Calculated properties

- rhombohedral Mo₃Cr₃Si₂ (R32), +3% [0001] uniaxial strain: r²SCAN average DOS within approximately ±0.2 eV of the Fermi level 0.597 states/eV per atom, strain energy per atom 12.04 meV per atom, uniaxial tensile stress (negative in compression) 9.726 GPa
- CrB-type strontium monosilicide (Cmcm): PBEsol+SOC average DOS within approximately ±0.2 eV of the Fermi level 0.393 states/eV per atom, Fermi velocity averaged over the Fermi surface 3.819 10⁵ m/s
- tetragonal Cu₂Co₃Ni₃ (P4mm): GGA-PBEsol average DOS within approximately ±0.2 eV of the Fermi level 1.202 states/eV per atom, spin polarization near the Fermi level -70.31 %, largest local spin magnetic moment μ_spin 1.672 μB
- rhombohedral ScTiO₃ (R3̄c), with the lattice vectors of ScYO₃: GGA-PBE average DOS within approximately ±0.2 eV of the Fermi level 0.775 states/eV per atom, spin polarization near the Fermi level 100 %, largest local spin magnetic moment μ_spin 0.883 μB
- monoclinic PdIr₃Ge₂Si₂ (Pm): r²SCAN average DOS within approximately ±0.2 eV of the Fermi level 0.249 states/eV per atom
- orthorhombic In₂AuGaP₄ (Pmm2), biaxial ε_∥ = -1.2%, (100) plane: DFT-LDA average DOS within approximately ±0.2 eV of the Fermi level 0.361 states/eV per atom
- TaNb3As2P2 (Cm), +1.6% uniaxial strain along [100]: GGA-PBEsol (remark: doubtful) average DOS within approximately ±0.2 eV of the Fermi level 0.167 states/eV per atom
- Ti2HfCN2 (Imm2), +1% uniaxial strain along [100]: r²SCAN average DOS within approximately ±0.2 eV of the Fermi level 0.354 states/eV per atom
- ScZrMnCo (P4mm): GGA-PBEsol average DOS within approximately ±0.2 eV of the Fermi level 0.815 states/eV per atom, Fermi velocity averaged over the Fermi surface 2.673 10⁵ m/s, spin polarization near the Fermi level -56.26 %, largest local spin magnetic moment μ_spin 1.071 μB
- RuRh (C2), +1% biaxial strain in the (010) plane, other dimensions held: GGA-PBEsol average DOS within approximately ±0.2 eV of the Fermi level 0.989 states/eV per atom, strain energy per atom 5.916 meV per atom, mean in-plane normal stress in the tension-positive convention 7.321 GPa
- monoclinic Ti₃IrSi₄ (Pm), -1% [001] uniaxial strain: GGA-PBEsol average DOS within approximately ±0.2 eV of the Fermi level 0.549 states/eV per atom, strain energy per atom 0.572 meV per atom, uniaxial tensile stress (negative in compression) -1.280 GPa
- tetragonal CaNi₂As₂ (I4/mmm): GGA-PBEsol average DOS within approximately ±0.2 eV of the Fermi level 0.489 states/eV per atom, intraband plasma frequency ω_p (isotropic average) 4.822 eV, ω_p (basal plane) 4.246 eV, intraband plasma frequency ω_p (E ∥ c) 5.806 eV, ⟨ρλ⟩ (orientational average) 12.01 10⁻¹⁶ Ω m², basal-plane ρλ 14.61 10⁻¹⁶ Ω m² [measured: plasma energy 4.34 eV (single crystal, in the basal plane, 300 K, ab-plane reflectance)]
- TiHfCN (P4/mmm), +0.75% biaxial strain in the (001) plane: r²SCAN average DOS within approximately ±0.2 eV of the Fermi level 0.279 states/eV per atom, Fermi velocity averaged over the Fermi surface 7.035 10⁵ m/s, strain energy per atom 2.415 meV per atom, mean in-plane normal stress in the tension-positive convention 4.917 GPa
- FeNi (P4/mmm), on the lattice of FePt: WC average DOS within approximately ±0.2 eV of the Fermi level 0.866 states/eV per atom, spin polarization near the Fermi level -56.15 %, largest local spin magnetic moment μ_spin 2.866 μB [measured: unstrained Fe0.5Ni0.5 (alloy, Fm-3m): ordered moment 2.6 μB (for Fe, neutron diffraction and magnetometry)]
- hexagonal Ni₂SeS (P6̄m2), with the lattice vectors of V₂SeS: GGA-PBE average DOS within approximately ±0.2 eV of the Fermi level 0.769 states/eV per atom, Fermi velocity averaged over the Fermi surface 3.029 10⁵ m/s
- SnC7 (Pmm2): GGA-PBE average DOS within approximately ±0.2 eV of the Fermi level 0.060 states/eV per atom